We ran PBEsol+SOC on GaGe (I4̄m2, No. 119) and found that its volume is 18.1 Å³/atom.
When Sn₃GeSi₂ (P3m1, No. 156) is calculated with SevenNet-l3i5 (machine-learned potential), the lowest optical phonon at the zone centre (negative if imaginary) is 44.47 cm⁻¹.
Experiment gives unstrained Tm (hcp, P63/mmc) a saturation moment per atom of 7.1 μB. When hcp Tm (P6₃/mmc, No. 194) (+1.5% biaxial strain in the (0001) plane) is calculated with PBE, the net moment is 1.15 μB/atom.
We ran LDA on rock-salt LuSe and found that its energy of formation is -1.74 eV/atom.
As measured, MnNi3 (Pm-3m) has an ordered moment of 3.2 μB (for Mn, ordered alloy). When Cu3Au-type MnNi₃ is calculated with LDA, the density of states within about 0.2 eV of the Fermi level is 1.220 states/eV per atom, the spin polarisation near the Fermi level is 19.82 % and the largest spin moment on one atom is 2.721 μB.
When RbVCl3 (P63/mmc) is measured, the volume is 25.77 Å³/atom (diffraction). When RbVCl3 (P63/mmc) is calculated with PBE, the volume is 27.6 Å³/atom.
In the lab, LaLuO3 (Pnma) shows an optical gap of 5.6 eV (at an unstated temperature, on a single crystal). We ran HSE06@PBE on LaLuO₃ (P3m1, No. 156) (+2% biaxial strain in the (0001) plane) and found that its calculated band gap is 5.87 eV.
In the lab, unstrained CaMgSi2O6 (C2/c) shows a volume of 10.98 Å³/atom (diffraction). We ran PET-OMat-S (machine-learned potential) on diopside (CaMgSi₂O₆) (C2/c, No. 15) (+1.5% uniaxial strain along [010]) and found that its volume is 11.5 Å³/atom.
When ScAlN2 (P3m1) is calculated with PBE, the calculated band gap is 3.13 eV.
When TlBe2BO3F2 (R32) is calculated with HSE06, the calculated smallest direct gap is 6.512 eV.
We ran PBE+U on K₅Fe₂VO₆ (I4̄2d, No. 122) and found that its volume is 19.1 Å³/atom.
In experiments on unstrained NaCrSe2 (R-3m), the ordered moment is 2.3 μB (for Cr, neutron diffraction). When NaCrSe2 (R-3m) (+1% biaxial strain in the (0001) plane) is calculated with r2SCAN, the largest spin moment on one atom is 3.194 μB, the energy relative to the unstrained cell is 1.602 meV/atom and the mean in-plane stress, positive in tension is 1.249 GPa.
In the lab, CuInW2O8 (C2/c) shows a volume of 11.68 Å³/atom (diffraction). We ran PBEsol on CuInW₂O₈ (P2, No. 3) and found that its volume is 11.6 Å³/atom.
In experiments on SiC (R3m), the volume is 10.35 Å³/atom (diffraction). We ran PBEsol on SiC (P6̄m2, No. 187) and found that its volume is 8.9 Å³/atom.
We ran HSE06@PBE on As2SiMoO8 (Pm) and found that its calculated smallest direct gap is 3.238 eV.
When CuAu-ordered Ga₂AsP (+1% biaxial strain in the (001) plane) is calculated with PBE, the lowest optical phonon at the zone centre (negative if imaginary) is 90.10 cm⁻¹.